crystal; symmetry; theory; remark; result; experiment
Mn4NiBiTe; Ima2; DFT (r2SCAN); -; "largest atomic moment 3.92 μB; magnetisation 1.45 T; size of the spin polarisation at Fermi level 93 %; lead of parallel spins over the best other order 28.9 meV per magnetic atom"; -
Tl3Ni2F7; #65; r2SCAN+U+rVV10; -; "largest atomic moment 1.73 μB; magnetisation 0.00 T; lead of parallel spins over the best other order -55 meV per magnetic atom"; -
Zr8Os13Si3; #164; DFT (r2SCAN); the magnetic order is undecided; "largest atomic moment 0.39 μB; magnetisation 0.10 T; size of the spin polarisation at Fermi level 2 %; lead of parallel spins over the best other order 0.0 meV per magnetic atom"; -
KBa6Sr8Gd(O2)16; #1; DFT (r2SCAN); the magnetic order is undecided; "largest atomic moment 6.86 μB; magnetisation 0.11 T; lead of parallel spins over the best other order 0.0 meV per magnetic atom"; -
CsCa3Pt; P21/c; DFT (r2SCAN); the magnetic order is undecided; "largest atomic moment 0.02 μB; magnetisation 0.01 T; size of the spin polarisation at Fermi level 22 %"; -
Ta2NiS6; P-31m; r2SCAN+rVV10; -; "largest atomic moment 1.33 μB; magnetisation 0.00 T; lead of parallel spins over the best other order -5 meV per magnetic atom"; -
MoZn4In7Sn4Sb15Br; P1; r2SCANh; -; "largest atomic moment 2.23 μB; magnetisation 0.03 T"; -
Cd2Mn3O8; #12; r2SCAN+U; the magnetic order is undecided; "largest atomic moment 2.67 μB; magnetisation 0.72 T; lead of parallel spins over the best other order 0.0 meV per magnetic atom"; -
Sr7Cu16CdO24; #10; r2SCAN+U; -; "largest atomic moment 0.59 μB; magnetisation 0.00 T"; -
Mg3TaN4; #139; DFT (r2SCAN); -; "largest atomic moment 0.30 μB; magnetisation 0.13 T; size of the spin polarisation at Fermi level 79 %; lead of parallel spins over the best other order 18 meV per magnetic atom"; -
RhTi3Te5; P63mc; r2SCAN+rVV10; -; "largest atomic moment 1.31 μB; magnetisation 0.00 T; size of the spin polarisation at Fermi level 0.00 %; lead of parallel spins over the best other order -45 meV per magnetic atom"; -
Ni3CuO; #221; DFT (r2SCAN); -; "largest atomic moment 0.36 μB; magnetisation 0.00 T; size of the spin polarisation at Fermi level 0.00 %; lead of parallel spins over the best other order -6 meV per magnetic atom"; -
ScZrInB3; #164; DFT (r2SCAN); the magnetic order is undecided; "largest atomic moment 0.08 μB; magnetisation 0.05 T; size of the spin polarisation at Fermi level 8 %"; -
KNaLa2TiVO8; #99; DFT (r2SCAN); -; "largest atomic moment 0.66 μB; magnetisation 0.00 T; lead of parallel spins over the best other order -70 meV per magnetic atom"; -
NiCr3Ru4(BO3)8; P-1; DFT (r2SCAN); the magnetic order is undecided; "largest atomic moment 2.43 μB; magnetisation 0.13 T; size of the spin polarisation at Fermi level 89 %; lead of parallel spins over the best other order -16 meV per magnetic atom"; -
MnO2 (manganese dioxide); #61; r2SCANh; -; "largest atomic moment 2.47 μB; magnetisation 0.00 T; lead of parallel spins over the best other order -30 meV per magnetic atom"; MnO2 (P42/mnm): ordered moment = 2.34 μB (for Mn)
MnN (manganese mononitride); #5; DFT (r2SCAN); -; "largest atomic moment 3.43 μB; magnetisation 0.10 T; size of the spin polarisation at Fermi level 10 %; lead of parallel spins over the best other order -129 meV per magnetic atom"; MnN (theta-MnN, tetragonally distorted NaCl type, I4/mmm): ordered moment = 3.3 μB (for Mn, 300 K, neutron powder diffraction)
Ni12FeO13; I4/m; r2SCAN+U; -; "largest atomic moment 3.42 μB; magnetisation 0.00 T; lead of parallel spins over the best other order -104 meV per magnetic atom"; -
Co2SnAs; #14; r2SCAN+rVV10; the magnetic order is undecided; "largest atomic moment 0.42 μB; magnetisation 0.00 T; size of the spin polarisation at Fermi level 0.00 %; lead of parallel spins over the best other order -2 meV per magnetic atom"; -
CrCo2Pt4; #12; DFT (r2SCAN); -; "largest atomic moment 3.06 μB; magnetisation 0.22 T; size of the spin polarisation at Fermi level 54 %; lead of parallel spins over the best other order -67 meV per magnetic atom"; -
Co4Ir5; #71; DFT (r2SCAN); -; "largest atomic moment 1.91 μB; magnetisation 0.00 T; size of the spin polarisation at Fermi level 0.00 %; lead of parallel spins over the best other order -27 meV per magnetic atom"; -
Sr2Pb6La4V5S22; P-1; r2SCAN+rVV10; -; "largest atomic moment 1.55 μB; magnetisation 0.00 T; lead of parallel spins over the best other order -4 meV per magnetic atom"; -
Cs3Nb9Sb7; #25; r2SCAN+rVV10; the magnetic order is undecided; "largest atomic moment 0.06 μB; magnetisation 0.01 T; size of the spin polarisation at Fermi level 5 %"; -
Mn16Ni47B; #139; DFT (r2SCAN); -; "largest atomic moment 3.54 μB; magnetisation 1.44 T; size of the spin polarisation at Fermi level 30 %; lead of parallel spins over the best other order 59 meV per magnetic atom"; -
Ni8CrGe7Te8O48; #1; r2SCAN+U; -; "largest atomic moment 2.45 μB; magnetisation 0.00 T; lead of parallel spins over the best other order -5 meV per magnetic atom"; -
CoTi4(PO4)6; #148; r2SCAN+U; the magnetic order is undecided; "largest atomic moment 2.69 μB; magnetisation 0.08 T; lead of parallel spins over the best other order 0.0 meV per magnetic atom"; -
Li2NiZnSb2; #33; DFT (r2SCAN); -; "largest atomic moment 0.27 μB; magnetisation 0.00 T; size of the spin polarisation at Fermi level 0.00 %; lead of parallel spins over the best other order -5 meV per magnetic atom"; -
CrMoN2; #194; DFT (r2SCAN); -; "largest atomic moment 2.63 μB; magnetisation 0.00 T; size of the spin polarisation at Fermi level 0.00 %; lead of parallel spins over the best other order -136 meV per magnetic atom"; -
CsGaRhRuO6; C2221; r2SCAN+rVV10; -; "largest atomic moment 1.58 μB; magnetisation 0.00 T; lead of parallel spins over the best other order -5 meV per magnetic atom"; -
MnScHf2N4; #123; DFT (r2SCAN); -; "largest atomic moment 3.82 μB; magnetisation 0.56 T; size of the spin polarisation at Fermi level 18 %; lead of parallel spins over the best other order 44 meV per magnetic atom"; -
GeMo31O47N; #1; r2SCAN+U; -; "largest atomic moment 1.71 μB; magnetisation 0.01 T; lead of parallel spins over the best other order -153 meV per magnetic atom"; -
FeAl8Mo7O24; #8; r2SCAN+U; the magnetic order is undecided; "largest atomic moment 3.94 μB; magnetisation 0.20 T; lead of parallel spins over the best other order -61 meV per magnetic atom"; -